## Hf1 Sc2 Te4 [No. 65]
HSE12 results
volume per atom: 28 Å³/atom

## MgNi2B2 [I4/mmm]
MACE-MPA-0 (machine-learned potential) results
volume per atom: 10 Å³/atom

## Bi1 Na2 Se1 Te3 Y1 [No. 6]
HSE results
volume per atom: 31 Å³/atom

## B19 MoIr [Pmma]
GGA-PBEsol results
volume per atom: 15 Å³/atom
experiment: volume = 14.64 Å³/atom (diffraction)

## Ti₃C₂Ge MAX phase
GGA-PBEsol results
volume per atom: 12 Å³/atom

## face-centered cubic Ir
GFN1-xTB (tight binding) results
volume per atom: 15 Å³/atom
experiment: volume = 14.15 Å³/atom (diffraction)

## Cs1 K2 O8 P2 Sc1 [No. 164], -1.2% uniaxial strain along [11-20]
HSEsol results
volume per atom: 14 Å³/atom
experiment: unstrained Cs1 K2 O8 P2 Sc1 (P-3m1): volume = 14.72 Å³/atom (293 K, diffraction)

## Au3 Ca2 Pt1 [No. 166]
HSE results
volume per atom: 21 Å³/atom

## Ca2 Hf1 P3 Sb1 Zr1 [No. 6], -0.5% biaxial strain in the (001) plane
GGA-PBEsol results
volume per atom: 22 Å³/atom

## Se1 Te2 [No. 160], -1% biaxial strain in the (0001) plane
r²SCAN+D3(BJ) results
volume per atom: 30 Å³/atom

## As12 Mg4 P6 S1 [No. 217]
DFT-LDA results
volume per atom: 25 Å³/atom

## chalcopyrite CuGaSe2 [I-42d]
PBE0 results
volume per atom: 22 Å³/atom
experiment: volume = 21.76 Å³/atom (293 K, diffraction)

## Cu3PS4 [Pmn21], -0.8% biaxial strain in the (001) plane
r²SCAN results
volume per atom: 17 Å³/atom
experiment: unstrained Cu3PS4 (Pmn21): volume = 17.52 Å³/atom (diffraction)

## Ge3 Si1 Sn2 [No. 8]
r²SCAN results
volume per atom: 26 Å³/atom

## Al2 Cu1 Pt4 Zn1 [No. 65]
N12 results
volume per atom: 14 Å³/atom

## Mn1 Ta5 [No. 123]
HSE results
volume per atom: 17 Å³/atom